1. akimotoite (MgSiO3) (R-3), Y substituting for Mg, 1 in 8: MS-PBEl calculated width of the largest electronic gap close to E$_F$ 6.069 eV, calculated gap between the highest occupied and lowest unoccupied levels 0.000 eV; vs lab value: undoped MgSiO3 (enstatite, Pbca): band gap 8.8 eV (300 K, normal-incidence specular reflectance)
2. Al$_2$Cu$_3$GaSe$_6$ (#5): HSE06 calculated width of the largest electronic gap close to E$_F$ 1.931 eV, calculated gap between the highest occupied and lowest unoccupied levels 1.931 eV
3. AlISe (#12), Bi atom occupying a Se lattice site (BiSe), 1/12 substitution: LDA calculated width of the largest electronic gap close to E$_F$ 1.084 eV, calculated gap between the highest occupied and lowest unoccupied levels 0.221 eV
4. GaAlTeSe (P3m1), neutral Al vacancy (site 3 of 4), 48-atom cell: r2SCAN+D4 (remark: doubtful) calculated width of the largest electronic gap close to E$_F$ 0.534 eV
5. As$_2$Ba$_3$P (#189), neutral H interstitial defect (H$_{i}$), supercell size: 36 atoms: PBEsol calculated width of the largest electronic gap close to E$_F$ 0.284 eV, calculated gap between the highest occupied and lowest unoccupied levels 0.000 eV
6. Hf$_4$SSe$_9$Zr (#156): r2SCANh calculated width of the largest electronic gap close to E$_F$ 1.268 eV, calculated gap between the highest occupied and lowest unoccupied levels 1.268 eV
7. O$_3$SrTc (#12), Bi atom occupying a Tc lattice site (BiTc), 1/6 substitution: r2SCAN+D3(BJ) calculated width of the largest electronic gap close to E$_F$ 0.665 eV, calculated gap between the highest occupied and lowest unoccupied levels 0.665 eV
8. Cd$_3$MgSTe$_3$ (#156), Se atom occupying a S lattice site (SeS), 1/4 substitution: HSE06 calculated width of the largest electronic gap close to E$_F$ 1.630 eV, calculated gap between the highest occupied and lowest unoccupied levels 1.630 eV
9. Cd$_5$Se$_3$Te$_3$Zn (#156): r2SCAN+D3(BJ) calculated width of the largest electronic gap close to E$_F$ 0.745 eV, calculated gap between the highest occupied and lowest unoccupied levels 0.745 eV
10. AgBiK$_2$ (#63), Sn atom occupying a Bi lattice site (SnBi), 1/8 substitution: PBEsol calculated width of the largest electronic gap close to E$_F$ 0.455 eV, calculated gap between the highest occupied and lowest unoccupied levels 0.000 eV
11. Na2Li2HfO4 (C2/m), neutral Na vacancy, 27-atom cell: LDA calculated width of the largest electronic gap close to E$_F$ 3.515 eV, calculated gap between the highest occupied and lowest unoccupied levels 0.000 eV
12. Cd$_2$MgS$_6$Zn$_3$ (#156), neutral Mg antisite on the Zn site (MgZn) (site 2 of 3), supercell size: 48 atoms: AM05 calculated width of the largest electronic gap close to E$_F$ 1.643 eV, calculated gap between the highest occupied and lowest unoccupied levels 1.643 eV
13. Ag$_3$C$_6$K$_2$N$_6$Na (#162): HSE06 calculated width of the largest electronic gap close to E$_F$ 3.584 eV, calculated gap between the highest occupied and lowest unoccupied levels 3.584 eV
14. cubic STO, Hf atom occupying a Sr lattice site (HfSr), 1/8 substitution: PBEsol (remark: doubtful: the cell's symmetry or starting geometry may have kept it from a lower structure) calculated width of the largest electronic gap close to E$_F$ 2.213 eV, calculated gap between the highest occupied and lowest unoccupied levels 0.000 eV; vs lab value: undoped SrTiO3 (cubic perovskite, Pm-3m): band gap 3.1 eV
15. FeNa$_2$O$_4$Tl (#10): r2SCAN0 calculated width of the largest electronic gap close to E$_F$ 3.835 eV, calculated gap between the highest occupied and lowest unoccupied levels 3.835 eV, largest on-site spin moment 4.260 Bohr magnetons
16. zinc sulphide (ZnS) (#156), W atom occupying a Zn lattice site (WZn) (site 3 of 8), 1/24 substitution: r2SCAN+rVV10 calculated width of the largest electronic gap close to E$_F$ 1.766 eV, calculated gap between the highest occupied and lowest unoccupied levels 0.417 eV; vs lab value: undoped ZnS (phase not stated): band gap 3.68 eV (300 K)
17. Ge$_3$Si$_2$Sn (#9), Pb atom occupying a Sn lattice site (PbSn), 1/6 substitution: HSE06 calculated width of the largest electronic gap close to E$_F$ 0.887 eV, calculated gap between the highest occupied and lowest unoccupied levels 0.887 eV
18. perovskite YTiO3 (Pnma), Pt substituting for Ti, 1 in 8: HSE12s (remark: doubtful: the moment doesn't fit the electron count, so bands are partly filled on this k-mesh) calculated width of the largest electronic gap close to E$_F$ 1.204 eV, calculated gap between the highest occupied and lowest unoccupied levels 0.000 eV, total magnetic moment per cell 5 Bohr magnetons, largest on-site spin moment 0.749 Bohr magnetons; vs lab value: undoped YTiO3 (orthorhombic perovskite, Pnma): band gap 1.0 eV (Mott gap)
19. monoclinic lanthanum niobate, Ru atom occupying a Nb lattice site (RuNb), 12.5% Ru-doped: r2SCAN+rVV10 calculated width of the largest electronic gap close to E$_F$ 1.219 eV, calculated gap between the highest occupied and lowest unoccupied levels 0.619 eV; vs lab value: undoped LaNbO4 (monoclinic fergusonite, C2/c): band gap 4.35 eV (powder, UV-vis diffuse reflectance)
20. MgSe$_3$TeZn$_3$ (#156), Sb atom occupying a Te lattice site (SbTe), 1/4 substitution: GAM (remark: doubtful: the moment doesn't fit the electron count, so bands are partly filled on this k-mesh) calculated width of the largest electronic gap close to E$_F$ 0.325 eV, calculated gap between the highest occupied and lowest unoccupied levels 0.000 eV
21. La2YLuO6 (P21/c), Ti substituting for Lu, 1 in 4: DD-PBE0 (remark: doubtful) calculated width of the largest electronic gap close to E$_F$ 3.255 eV
22. Cd12Zn4S4AsSe11 (P3m1): r2SCAN+D4 (remark: doubtful: the moment doesn't fit the electron count, so bands are partly filled on this k-mesh) calculated width of the largest electronic gap close to E$_F$ 0.600 eV, calculated gap between the highest occupied and lowest unoccupied levels 0.000 eV
23. Bi$_2$OS$_2$ (#36), neutral Bi monovacancy (VBi) (4-fold site), supercell size: 30 atoms: r2SCAN calculated width of the largest electronic gap close to E$_F$ 1.674 eV, calculated gap between the highest occupied and lowest unoccupied levels 0.000 eV; vs lab value: Bi2OS2 (P4/nmm): optical gap 0.99 eV (from a Tauc plot that assumes a direct transition, at an unstated temperature, by diffuse reflectance, on a powder)
24. O$_6$SbScSr$_2$ (#12), neutral O monovacancy (VO) (4-fold site), supercell size: 30 atoms: M11 calculated width of the largest electronic gap close to E$_F$ 8.970 eV, calculated gap between the highest occupied and lowest unoccupied levels 8.970 eV